compound, symmetry, method, volume per atom [Å³/atom], observed
Zr2CS MAX phase, -, PET-MAD-S 1.6 (machine-learned potential), 15.5, volume = 15.12 Å³/atom (diffraction)
Ag2In, Pnma, DFT (PBEsol), 18.2, -
In4AsP3S8Se8, C2, PET-OMat-S+D3(BJ) (machine-learned potential), 25.7, -
GaAl3Sb4, Cm, PET-OMAD-S (machine-learned potential), 29.0, -
ZrAu2Al2, P4/nmm, r2SCAN meta-GGA, 18.1, -
AlB2PAs2, Imm2, r2SCAN meta-GGA, 15.8, -
K4HgP2, R-3m, DFT (PBEsol), 34.6, volume = 35.78 Å³/atom (diffraction)
Sr2Zn6In, P-3m1, r²SCAN+SOC, 21.1, -